DFT results

r2SCAN+SOC gives La4AuAg2Ga [R-3m] a formation energy from the elements of -0.5 eV atom⁻¹.
PET-OMAD-S (machine-learned potential) gives Na2MgSnSe4 [I-4] a wavenumber of the lowest-lying optical phonon at the Brillouin zone centre (negative if imaginary) of 59.37 cm^-1.
PET-OMat-S (machine-learned potential) gives MnFeAl [I4mm] a volume of 12 Å3/atom.
DFT (LDA) predicts that a (100)-oriented MgGaNO surface [Pca2₁] (11.2 Å film) (remark: doubtful: it includes the strain energy of another functional's geometry) has a surface energy γ of 1.7 J/m2.
DFT (LDA) predicts that a neutral Ge interstitial in Ge5Si2C9 [Pm] (32-atom cell) has a near-Fermi-level density of states (DOS, window half-width ≈ 0.4 eV) of 0.130 states/eV per atom.
DFT-PBEsol predicts that a neutral Ba vacancy (V_Ba) (6-fold site) in 6H-Ba₃SrTa₂O₉ (30-atom cell) (remark: doubtful) has a total magnetization of the cell of 1.998 μB.
HSE12s gives a (001)-oriented α-BaCu₂Se₂ surface (5.3 Å film) a calculated E_g of 1.5 eV. Experimentally, bulk BaCu2Se2 (Pnma) has a band gap of 1.63 eV (diffuse reflectance).
DFT-HSE06 gives a (010)-oriented Mg₃S₂Se surface [Cc] (6.1 Å film) an IP of 6.6 eV.
DFT (LDA) gives Lu₂PbCl₂ [R3̄m] a near-Fermi-level density of states (DOS, window half-width ≈ 0.2 eV) of 0.205 states/eV per atom.
GW (G0W0@r2SCAN) predicts that NaCu3ZrTe2S2 [Cmm2] has a calculated E_g of 2.0 eV.
SOGGA gives Y₂IrCoZn [Imm2] a near-Fermi-level density of states (DOS, window half-width ≈ 0.4 eV) of 0.696 states/eV per atom.
DFT-r2SCAN predicts that a (112̄0)-cut slab of BaAlSnH (about 11 Å thick (on the ordered crystal's own axes), with I for the outermost H) has an IP of 4.3 eV.
DFT-PBEsol gives a (100)-oriented Ni₄Cu₃Zn surface [I4/mmm] (9.9 Å film) (remark: doubtful) a near-Fermi-level density of states (DOS, window half-width ≈ 0.2 eV) of 1.418 states/eV per atom.
SevenNet-l3i5 (machine-learned potential) gives Sn at the Cr position (Sn_Cr) (next to 2 Cr and 6 V) in V₃Cr₃Mn₂ [Pmmm] (1 in 12) an energy of substitution of 2.0 eV.
DFT-PBEsol gives InGa4P5 [R3m] a calculated minimum direct energy gap of 1.098 eV.
DFT-PBEsol predicts that Re substituting for Mn in MnFeSn4 [I422] (1 in 4) has a near-Fermi-level density of states (DOS, window half-width ≈ 0.4 eV) of 0.614 states/eV per atom, a spin polarization P close to the Fermi level of -28.10 %, a total magnetization of the cell of 12.7 μB and a largest single-site spin moment (m_max) of 2.355 μB.
DFT-HSE06 predicts that the (010) surface of CsRb2LaF6 [C2/m] (7.0 Å film) has a surface energy γ of 0.2 J/m2.
DFT-PBEsol predicts that a neutral S-on-Pd antisite defect (S_Pd) in U₂PdS₄ [Fdd2] (28-atom cell) has a total magnetization of the cell of 16 μB and a largest single-site spin moment (m_max) of 1.802 μB.
vdW-DF-cx gives a 2D sheet of Cu₂SnCl₆ [R3̄] (1 layer) an IP of 5.8 eV.
rev-vdW-DF2 predicts that Zr₅P₂Se₄ [C2/m] has a near-Fermi-level density of states (DOS, window half-width ≈ 0.4 eV) of 0.349 states/eV per atom.
DFT-r2SCAN predicts that a (112̄0)-oriented La₂RuAlO₆ surface [R3̄] (8.3 Å film) has a largest single-site spin moment (m_max) of 0.655 μB.
r2SCAN+D3(BJ)+SOC gives a 2D sheet of HgTeCl [P1̄] (3 layers) an IP of 5.5 eV.
revTPSS gives Cs₃GaP₂ [P2₁/c] (remark: doubtful: it includes the strain energy of another functional's geometry) a formation energy from the elements of -0.5 eV atom⁻¹.
DFT-r2SCAN gives Sb substituting for Te in MgCd3Te4 [P-43m] (1 in 16) a unit cell dimension a of 6.532 angstrom, a doped-site bond distance d_avg, averaged over the 4 nearest neighbours of 2.773 angstrom and an atomic volume change ΔΩ/Ω_0 of -0.069 %.